Calculated properties

Q: What does r2SCAN give for MnP-type VS?
A: The lattice constant a is 5.850 Å, the lattice constant b is 3.210 Å, the lattice constant c is 5.760 Å, the density is 5.096 g/cm³, the mean distance to the nearest neighbour is 2.323 Å and the mean distance from S to its 6 nearest neighbours is 2.416 Å.
Measurements on it find a = 5.854, b = 3.31, c = 5.825 Å (diffraction, on the paper's own axes). Measurements on VS (phase not stated) find a density of 4.89 g/cm³ (specific gravity).

Task: estimate the r2SCAN result for tetragonal CoIn₆ (P4/mmm, tetragonal).
Answer: lattice constant a 4.467 Å and lattice constant c 8.104 Å

Q: What does r2SCAN give for Pt substituting for Nb in A15 Nb3Sn (Pm-3n) (1 in 24)?
A: The lattice constant a is 5.291 Å, the mean distance from the doped site to its 14 nearest neighbours is 3.088 Å and the change in volume per atom is -0.759 %.

Task: estimate the r2SCAN result for hexagonal Y₆GaSb₂ (P6̄2m, hexagonal).
Answer: lattice constant a 8.229 Å, lattice constant c 4.303 Å, density 5.571 g/cm³, mean distance to the nearest neighbour 3.113 Å and shortest distance between two atoms 2.980 Å

Task: estimate the r2SCAN result for Hf replacing Sc in tetragonal ScCu₆Si₂ (P4/mmm, tetragonal) (1 in every 4 substituted).
Answer: lattice constant a 3.786 Å, lattice constant c 8.224 Å, mean distance from the doped site to its 16 nearest neighbours 2.998 Å and change in volume per atom -0.563 %

Q: What does PBEsol give for tetragonal Mg₂HgZnS₄ (I4̄2m, tetragonal)?
A: The lattice constant a is 5.665 Å, the lattice constant c is 11.11 Å, the density is 4.125 g/cm³, the mean distance to the nearest neighbour is 2.383 Å and the mean distance from Mg to its 4 nearest neighbours is 2.440 Å.

Q: What does HSE06 give for cubic CuBC₄N₄ (P4̄3m, cubic)?
A: The lattice constant a is 5.441 Å, the density is 1.839 g/cm³, the mean distance to the nearest neighbour is 1.277 Å and the mean distance from Cu to its 4 nearest neighbours is 1.977 Å.
When it is measured, a = 5.431 Å (X-ray diffraction) and the density is 1.849 g/cm³ (from X-ray cell).

Task: estimate the PBEsol result for Sc4CN (P2/m).
Answer: lattice constant a 5.530 Å, lattice constant b 3.226 Å and lattice constant c 5.604 Å

Task: estimate the r2SCAN+D3(BJ) result for monoclinic POF (P2₁, monoclinic).
Answer: lattice constant a 4.596 Å, lattice constant b 4.319 Å and lattice constant c 4.894 Å

Task: estimate the r2SCAN result for S substituting for N (site 1 of 5) in Ta5WCN5 (Pm) (1 in 10).
Answer: lattice constant a 5.284 Å, lattice constant b 2.930 Å, lattice constant c 9.169 Å, mean distance from the doped site to its 5 nearest neighbours 2.345 Å and change in volume per atom 4.055 %

Q: What does HSE06 give for monoclinic BaBiO₃ (C2/m, monoclinic)?
A: The lattice constant a is 10.60 Å, the lattice constant b is 6.137 Å, the lattice constant c is 6.182 Å and the β of the conventional cell is 125.3 °.
Experimentally, it has a = 6.182, b = 6.136, c = 8.663 Å (monoclinic distorted perovskite, ceramic, 300 K, X-ray powder diffraction, on the paper's own axes).

Q: What does PBEsol give for triclinic Te₃Se₈IO₃ (P1, triclinic) (far configuration)?
A: The lattice constant a is 7.838 Å, the lattice constant b is 10.28 Å, the lattice constant c is 10.01 Å and the shortest distance between the two I atoms is 4.589 Å.

Task: estimate the r2SCAN result for triclinic SnSi₅C₂Ge₄ (P1, triclinic).
Answer: lattice constant a 3.640 Å, lattice constant b 6.025 Å and lattice constant c 10.08 Å

Q: What does r2SCAN give for orthorhombic BaZn₂Sb₂ (Pnma, orthorhombic)?
A: The lattice constant a is 10.65 Å, the lattice constant b is 4.527 Å, the lattice constant c is 11.59 Å, the density is 6.081 g/cm³, the mean distance to the nearest neighbour is 2.835 Å and the shortest distance between two atoms is 2.664 Å.
Measurements on it find a = 10.539, b = 4.502, c = 11.639 Å (single crystal, single-crystal X-ray diffraction, on the paper's own axes).

Q: What does PBEsol give for Ga replacing Sn (site 1 of 3) in orthorhombic Ba₂AgIn₃Sn₄ (C222, orthorhombic) (1 in every 12 substituted)?
A: The lattice constant a is 7.135 Å, the lattice constant b is 7.119 Å, the lattice constant c is 11.37 Å, the mean distance from the doped site to its 4 nearest neighbours is 2.785 Å and the change in volume per atom is -1.504 %.

Task: estimate the r2SCAN result for As substituting for Se (site 1 of 3) in La3AgSiSe7 (P63) (1 in 28).
Answer: lattice constant a 10.89 Å, lattice constant c 6.116 Å, mean distance from the doped site to its nearest neighbour 2.276 Å and change in volume per atom 0.064 %

Q: What does HSE06 give for MgZnTe2 (Pna21)?
A: The lattice constant a is 7.704 Å, the lattice constant b is 8.932 Å, the lattice constant c is 7.296 Å, the density is 4.563 g/cm³, the mean distance to the nearest neighbour is 2.697 Å and the shortest distance between two atoms is 2.664 Å.

Task: estimate the r2SCAN result for tetragonal MgIrZn₂ (I4/mmm, tetragonal).
Answer: lattice constant a 3.806 Å and lattice constant c 7.897 Å

Task: estimate the r2SCAN result for hexagonal Zr₃Ir₂PdAl₃ (P6̄2m, hexagonal).
Answer: lattice constant a 7.135 Å, lattice constant c 3.557 Å, density 8.952 g/cm³, mean distance to the nearest neighbour 2.665 Å and shortest distance between two atoms 2.556 Å

Q: What does r2SCAN give for Fe substituting for Rh in Hf3RhCu2Al3 (P31m) (1 in 6)?
A: The lattice constant a is 6.464 Å, the lattice constant c is 4.047 Å, the mean distance from the doped site to its 9 nearest neighbours is 2.566 Å and the change in volume per atom is -0.491 %.

Task: estimate the r2SCAN result for W replacing Ir in A15 Nb₃Ir (1 in every 8 substituted).
Answer: lattice constant a 5.157 Å, mean distance from the doped site to its 12 nearest neighbours 2.883 Å and change in volume per atom 0.400 %

Task: estimate the r2SCAN result for Cu replacing Pd in orthorhombic LaPd₂Ge (Pnma, orthorhombic) (1 in every 16 substituted).
Answer: lattice constant a 7.777 Å, lattice constant b 6.944 Å, lattice constant c 5.873 Å, mean distance from the doped site to its 4 nearest neighbours 2.585 Å and change in volume per atom -0.277 %

Q: What does r2SCAN give for monoclinic La₂FeRhSi₄ (Pm, monoclinic)?
A: The lattice constant a is 4.215 Å, the lattice constant b is 4.073 Å, the lattice constant c is 8.873 Å, the density is 6.160 g/cm³, the mean distance to the nearest neighbour is 2.551 Å and the mean distance from Fe to its 4 nearest neighbours is 2.351 Å.

Q: What does r2SCAN give for Zr replacing Al in tetragonal Pt₃Al (P4/mbm, tetragonal) (1 in every 8 substituted)?
A: The lattice constant a is 5.526 Å, the lattice constant c is 7.818 Å, the mean distance from the doped site to its 10 nearest neighbours is 2.795 Å and the change in volume per atom is 1.173 %.

Task: estimate the HSE06 result for Cr replacing Cu in orthorhombic MgCu₂SiS₄ (Pmn2₁, orthorhombic) (1 in every 8 substituted).
Answer: lattice constant a 7.573 Å, lattice constant b 6.512 Å, lattice constant c 6.232 Å, mean distance from the doped site to its 4 nearest neighbours 2.451 Å and change in volume per atom 1.245 %

Task: estimate the PBEsol result for monoclinic Fe₃CoPd₄ (C2/m, monoclinic).
Answer: lattice constant a 8.326 Å, lattice constant b 3.751 Å and lattice constant c 7.511 Å

Task: estimate the r2SCAN result for Ga substituting for Sb in PdPt2Sb2 (R-3m) (1 in 14).
Answer: lattice constant a 4.004 Å, lattice constant c 21.36 Å, mean distance from the doped site to its 6 nearest neighbours 2.592 Å and change in volume per atom -0.947 %

Q: What does r2SCAN give for Cr substituting for Al in Nb2AlC MAX phase (P63/mmc) (1 in 8)?
A: The lattice constant a is 3.105 Å, the lattice constant c is 14.01 Å, the mean distance from the doped site to its 12 nearest neighbours is 3.004 Å and the change in volume per atom is 0.432 %.

Task: estimate the PBEsol result for N replacing O (site 1 of 4) in orthorhombic TiI₂O₇ (Cmc2₁, orthorhombic) (1 in every 28 substituted).
Answer: lattice constant a 10.24 Å, lattice constant b 7.863 Å, lattice constant c 7.172 Å, mean distance from the doped site to its 2 nearest neighbours 1.938 Å and change in volume per atom -0.315 %

Q: What does PBEsol give for Ti substituting for Np in Th3P4-type Np3As4 (I-43d) (8.33% Ti)?
A: The lattice constant a is 8.305 Å, the mean distance from the doped site to its 8 nearest neighbours is 2.775 Å and the change in volume per atom is -1.722 %.

Task: estimate the PBEsol result for ScTlIn2Cl6 (R3).
Answer: lattice constant a 7.564 Å and lattice constant c 18.52 Å

Task: estimate the r2SCAN result for rhombohedral Nb₇Rh (R3̄m, rhombohedral).
Answer: lattice constant a 9.271 Å and lattice constant c 11.20 Å